First-principles data

compound & space group & case & functional & remark & result & observed \\
\hline
TlIn$_3$I$_2$Br$_2$ & #11 & - & r2SCAN+rVV10 & - & mean atomic volume 34.1 Å3/atom & - \\
NaAsTe$_2$ & #166 & - & an independent-particle absorption spectrum (r2SCAN+rVV10, shifted to G0W0's gap) & on G0W0's gap & 1064 nm birefringence 1.261; 1064 nm refractive index 4.74 & - \\
Au3Tl3As2 & R-3m & - & r2SCAN+rVV10 & - & net magnetic moment μ 0.00 μB/atom & - \\
KZnAs & #194 & - & r2SCAN & - & ε$_∞$ 8.36; wavenumber of the lowest optical phonon at the Γ point 48 cm⁻¹; highest zone-centre vibrational frequency including the LO shift 268 cm⁻¹ & - \\
Sr6CdH12Br2 & P-3 & - & r2SCAN & - & heat of formation -0.82 eV/atom & - \\
Rb$_2$Ag$_3$BH$_4$ & #143 & - & r2SCAN+rVV10, for the best-conducting or the mean polarisation & - & photon energy for an interband contribution of 1 to the imaginary permittivity (light polarized along the best-conducting direction or polarization-averaged) 0.45 eV; lowest plasmon energy (best-conducting or mean polarization) 2.98 eV & - \\
half-Heusler TiPtGe & - & temperature: 300 & Boltzmann equation in PET-MAD (on a structure that the potential relaxed and DFT didn't) & - & Λ at κ$_{cum}$/κ$_L$ = 0.5 (MLP-based phonon BTE, 300 K) 279.3 nm & - \\
HfTiZn$_2$Al$_4$ & #123 & - & phonons alone in r2SCAN, at 300 K & - & electron MFP at room temperature from r²SCAN 22.1 nm & - \\
MgCuGe & #216 & - & r2SCAN & - & net magnetic moment μ 0.00 μB/atom & - \\
2H-tungsten diselenide & #194 & - & HSE06 & - & calculated E$_{gap}$ 1.45 eV & band gap 1.3 eV (2H, time-resolved ARPES) \\
BaTi2O5 & C2 & - & r2SCAN & - & ε$_∞$ 4.89; wavenumber of the lowest optical phonon at the Γ point 73 cm⁻¹; highest zone-centre vibrational frequency including the LO shift 888 cm⁻¹; mean polar phonon frequency 134 cm⁻¹ & - \\
Ni$_3$Be$_2$Si$_3$ & #160 & - & PBEsol & - & ρ 5.07 g/cm3; Fermi-level density of states 0.26 per eV per atom & - \\